wurtzite-stannite CZTS, Ga$_{Sn}$ defect, 1/4 substitution by DFT-r2SCAN → calculated widest band gap in the vicinity of the Fermi level 0.760 eV, calculated energy separation between the highest filled and lowest empty states 0.000 eV
NaZn$_7$O$_8$ (No. 42), closely spaced dopants by DFT-HSE06 → calculated widest band gap in the vicinity of the Fermi level 2.719 eV, calculated energy separation between the highest filled and lowest empty states 0.000 eV
delafossite copper indium oxide (No. 166), Ge$_{O}$ defect, 1/26 substitution by PBE0 → calculated widest band gap in the vicinity of the Fermi level 2.065 eV, calculated energy separation between the highest filled and lowest empty states 2.065 eV, net μ$_{spin}$ per cell 2 μ_B, largest local magnetic moment (spin contribution) 0.526 μ_B
Pb3O4 (P42/mbc), As substituting for O (site 1 of 2), 1 in 16 by DFT-PBEsol (remark: doubtful) → calculated widest band gap in the vicinity of the Fermi level 0.552 eV [experiment: undoped Pb3O4 (P42/mbc): band gap = 2.1 eV (powder, optical)]
InGa7P2As6 (Cmm2), Sb substituting for As (site 3 of 3), 1 in 12 by DFT-PBEsol → calculated widest band gap in the vicinity of the Fermi level 0.399 eV, calculated energy separation between the highest filled and lowest empty states 0.399 eV
lanthanum lutetium oxide (LaLuO$_3$) (No. 194) by DSH → calculated widest band gap in the vicinity of the Fermi level 5.862 eV, calculated energy separation between the highest filled and lowest empty states 5.862 eV [experiment: LaLuO3 (perovskite, Pnma): optical gap = 5.6 eV]
In$_5$As$_3$S$_3$ (No. 6) by DFT-HSE06 → calculated widest band gap in the vicinity of the Fermi level 0.972 eV, calculated energy separation between the highest filled and lowest empty states 0.972 eV
BaLaAuTe3 (P21/m), neutral Li interstitial, 24-atom cell by DFT-r2SCAN → calculated widest band gap in the vicinity of the Fermi level 0.846 eV, calculated energy separation between the highest filled and lowest empty states 0.000 eV
K2PbHfSe4 (P2/m), neutral Se interstitial, 32-atom cell by DFT-r2SCAN → calculated widest band gap in the vicinity of the Fermi level 0.834 eV, calculated energy separation between the highest filled and lowest empty states 0.834 eV
alpha-zinc orthovanadate, Pt$_{V}$ defect, 1/4 substitution by r²SCAN50 → calculated widest band gap in the vicinity of the Fermi level 5.904 eV, calculated energy separation between the highest filled and lowest empty states 5.904 eV, net μ$_{spin}$ per cell 1 μ_B, largest local magnetic moment (spin contribution) 0.440 μ_B [experiment: undoped Zn3V2O8 (Cmce): band gap = 2.96 eV (powder, UV-vis absorption edge with integrating sphere)]
K$_4$RuN$_6$O$_{12}$ (No. 148) by DFT-HSE06 → calculated widest band gap in the vicinity of the Fermi level 4.071 eV, calculated energy separation between the highest filled and lowest empty states 4.071 eV
SnTiF6 (C2/c), neutral Sn-on-Ti antisite, 48-atom cell by HSE12s → calculated widest band gap in the vicinity of the Fermi level 4.226 eV, calculated energy separation between the highest filled and lowest empty states 4.226 eV